Simulation summary

- MgSn2O3 in P3m1: MACE-MPA-0 (machine-learned potential) (remark: doubtful: it relaxed to a cell whose proportions differ from the given one's by over 8%) volume per atom 20 Å³/atom
- Ta5Nb5Si6 in I-4: MACE-MPA-0 (machine-learned potential) volume per atom 16 Å³/atom
- double perovskite Ca2TiSiO6, under biaxial strain of +3% in the (001) plane: r2SCAN volume per atom 11 Å³/atom [measured: unstrained Ca2TiSiO6 (Fm-3m): volume = 10.17 Å³/atom (diffraction)]
- MgCaO2 in R-3m: rigid-ion Morse (force field) volume per atom 12 Å³/atom
- Cd2MnS3 in Imm2: PBEsol volume per atom 23 Å³/atom
- CoNiSi4 in P4/mmm: GFN1-xTB (tight binding) volume per atom 14 Å³/atom
- CoNi2Al6 in P-3m1: SevenNet-0 (machine-learned potential) volume per atom 15 Å³/atom
- In5P3As2 in R3m, at 6 GPa: PET-MAD-S 1.6 (machine-learned potential) volume per atom 25 Å³/atom
- silver arsenide in Pmm2: PBEsol volume per atom 17 Å³/atom
- AlPb2NbO6 in Pmm2: PBEsol volume per atom 12 Å³/atom
- Cs2HgGeBr6 in P4/mmm: PET-MAD-S 1.6 (machine-learned potential) volume per atom 35 Å³/atom
- RuNiCu2 in Cm: PBE volume per atom 12 Å³/atom